DFT results

crystal, symmetry, case, experiment, method, result
ordered Hg₀.₂₅Zn₀.₇₅S, "P3m1, #156", (0001)-plane biaxial strain: +1.5%, -, PBE, frequency of the lowest Γ-point optical mode (negative values denote imaginary frequencies) 31.83 cm^-1
HfZr2MoO8, Pmm2, -, -, PET-OMat-S (machine-learned potential), average volume per atom 11.1 Å³/atom
ordered W₀.₂₅Mo₀.₇₅S₂, "P6̄m2, #187", "ε_biax = -2.4% in the (0001) plane, all other strains zero", -, HSE06@PBE, calculated bandgap 1.41 eV
HfSn₃S₂Se₆, "P3m1, #156", (0001)-plane biaxial strain: +0.8%, -, HSE06@PBE, calculated minimum direct band gap 1.583 eV
Na₄AgCl₅, "Immm, #71", -, -, PBE, lattice parameter a 4.027 angstrom; b 5.670 angstrom; c lattice constant 20.00 angstrom; density 2.743 g cm⁻³; average nearest-neighbor distance ⟨dNN⟩ 2.825 angstrom
ordered Ba₁.₅Sr₀.₅TiO₄, "Amm2, #38", constrained to the Ba₃SrZr₂O₈ lattice, -, PBE, hole effective mass mh* harmonically averaged over directions 2.453 m₀
Sn6GePb9, R3m, -, -, RPBE, formation energy per atom 0.16 eV/atom
TaP (tantalum phosphide), "P6₃/mmc, #194", at 7.5 GPa, -, PBEsol, frequency of the lowest Γ-point optical mode (negative values denote imaginary frequencies) 155.7 cm^-1
Tl₂MnO₂F, "C2/m, #12", -, -, PBE+U, average volume per atom 16.6 Å³/atom
HfGeSi₄N₈, "Pm, #6", [010] axis strained uniaxially by +1.5%, -, GFN1-xTB (tight binding), strain-induced change in total energy 2.248 meV per atom; axial stress under uniaxial loading (tensile positive) 3.913 GPa
SrGa₂ (strontium digallide), "P6/mmm, #191", [11̄00] axis strained uniaxially by -4.5%, -, r²SCAN, frequency of the lowest Γ-point optical mode (negative values denote imaginary frequencies) 73.39 cm^-1
Zr2InC MAX phase, P63/mmc, -, -, PET-OMat-S (machine-learned potential), average volume per atom 18.5 Å³/atom
FeMn₃Zn₄, "P4/mmm, #123", "ε_biax = +3% in the (001) plane, all other strains zero", -, PBEsol, total magnetic moment per atom 1.38 μB per atom
FeSi-type osmium monosilicide, "P2₁3, #198", (111)-plane biaxial strain: +2%, unstrained OsSi (P213): volume = 13.22 Å³/atom (diffraction), PBE, average volume per atom 14.1 Å³/atom
ordered W₀.₅Mo₀.₅B₂, "P3̄m1, #164", "ε_biax = +2.4% in the (0001) plane, all other strains zero", -, PBEsol, average nearest-neighbor distance ⟨dNN⟩ 1.965 angstrom; minimum distance from B to its nearest neighbors 1.775 angstrom; maximum first-shell B–neighbour separation r_max 1.894 angstrom
CrCdSTe, "P3m1, #156", [11̄00] axis strained uniaxially by -0.5%, -, PET-OMat-S (machine-learned potential), average volume per atom 22.2 Å³/atom